First-principles data

uranium copper silicide UCu2Si2 (P4/nmm, #129), +1% biaxial strain in the (100) plane by DFT (r2SCAN) → total magnetic moment per atom 0.50 μB per atom; vs experiment: UCu2Si2 (I4/mmm): net moment 0.35 μB/atom (at 2 K, by magnetisation measurements, on a single crystal)
intermetallic Be5Fe (F-43m, #216), spins ferromagnetic by DFT-PBEsol → total magnetic moment per atom 0.23 μB per atom
intermetallic Ir3Fe3Cu2 (Cmmm, #65) by DFT (r2SCAN) → total magnetic moment per atom 1.45 μB per atom
intermetallic CoNi3 (I4/mmm, #139) by PBEsol+SOC → total magnetic moment per atom 0.87 μB per atom; vs experiment: Co0.25Ni0.75 (alloy, fcc, Fm-3m): saturation moment per atom 0.876 μB (298 K)
Co3Ni (R-3m), +3% biaxial strain in the (0001) plane by DFT-PBEsol → total magnetic moment per atom 1.43 μB per atom
TiCuAgF8 (P3m1), at 4 GPa by DFT-PBEsol (remark: doubtful) → total magnetic moment per atom 0.03 μB per atom
intermetallic Pt7Ni (Fm-3m, #225), -3% uniaxial strain along [111], other dimensions held by hybrid DFT (HSE06) → total magnetic moment per atom 0.45 μB per atom
AgNiF4 (P21/c), spins up-down-up-down by hybrid DFT (HSE06) → total magnetic moment per atom 0.00 μB per atom
Al4C4FeMnMo6 (Cm, #8) by DFT-PBEsol → total magnetic moment per atom 0.14 μB per atom
intermetallic Fe5PtCoNi3 (P4mm, #99), -1.6% biaxial strain in the (001) plane by DFT-PBEsol → total magnetic moment per atom 1.66 μB per atom
intermetallic ScNb4Fe5 (P4/mmm, #123), -1.2% uniaxial strain along [100] by DFT (r2SCAN) → total magnetic moment per atom 0.37 μB per atom
intermetallic Fe7Co2Al3 (Immm, #71), Immm order with 33% unlike pairs by hybrid DFT (HSE06) → total magnetic moment per atom 1.79 μB per atom
intermetallic NbCo2 (P63/mmc, #194), -1% uniaxial strain along [0001] by DFT (r2SCAN) → total magnetic moment per atom 0.88 μB per atom
intermetallic Fe5Co6In (Immm, #71), -1.6% biaxial strain in the (001) plane by hybrid DFT (HSE06) → total magnetic moment per atom 2.08 μB per atom
intermetallic RuCo7 (P-6m2, #187) by DFT (r2SCAN) → total magnetic moment per atom 1.67 μB per atom
intermetallic Co3Rh5 (P4/mmm, #123), on the lattice of Co3Pt5 by DFT-PBEsol → total magnetic moment per atom 0.83 μB per atom
intermetallic HfCo2Sn (Pm-3m, #221) by DFT (LDA) (remark: doubtful) → total magnetic moment per atom 0.04 μB per atom; vs experiment: HfCo2Sn (Fm-3m): saturation moment per atom 0.5025 μB (polycrystal, SQUID magnetometry)
Ti6Cr5Al (Immm) by DFT (r2SCAN) → total magnetic moment per atom 0.63 μB per atom
intermetallic Fe2PdNi5 (Pbam, #55) by N12 → total magnetic moment per atom 1.11 μB per atom
intermetallic Sc3CoZn2 (P4/mmm, #123) by WC → total magnetic moment per atom 0.06 μB per atom
intermetallic CoNiAl (P3m1, #156) by DFT (LDA) → total magnetic moment per atom 0.53 μB per atom
intermetallic U2RuGa8 (P4/mmm, #123), +1.6% uniaxial strain along [001] by PBEsol+SOC (remark: not the ground state; doubtful) → total magnetic moment per atom 0.21 μB per atom
LaNd2SnO (P4/mmm), +1% biaxial strain in the (001) plane by hybrid DFT (HSE06) (remark: doubtful: the run may have ended in a false, metastable or unconverged electronic or spin state) → total magnetic moment per atom 1.58 μB per atom
Co8Pt (I4/mmm), on the lattice of Co8Ni by DFT-PBEsol → total magnetic moment per atom 1.46 μB per atom
BaO6RhS (P312, #149), +1.5% shear strain between [0001] and [11-20] by AM05 → total magnetic moment per atom 0.01 μB per atom
lead iron niobium oxide Pb2FeNbO6 (Fm-3m, #225) by MS1 (remark: not the ground state; doubtful: the cell isn't fully relaxed) → total magnetic moment per atom 0.10 μB per atom
La3CrReO9 (P-1) by PBE+U → total magnetic moment per atom 0.00 μB per atom
nickel molybdenum chloride NiMoCl6 (R-3, #148) by vdW-DF2 → total magnetic moment per atom 0.00 μB per atom
CrMn3P4 (Pm) by DFT-PBEsol → total magnetic moment per atom 0.38 μB per atom
intermetallic CrAu3 (Pm-3m, #221) by DFT (r2SCAN) → total magnetic moment per atom 1.15 μB per atom
Ta2VO6 (P42/mnm) by SCAN (remark: not the ground state) → total magnetic moment per atom 0.33 μB per atom
iron carbide Fe2C (I4/mcm, #140) by DFT (LDA) → total magnetic moment per atom 0.81 μB per atom; vs experiment: Fe2C (ε): saturation moment per atom 1.15 μB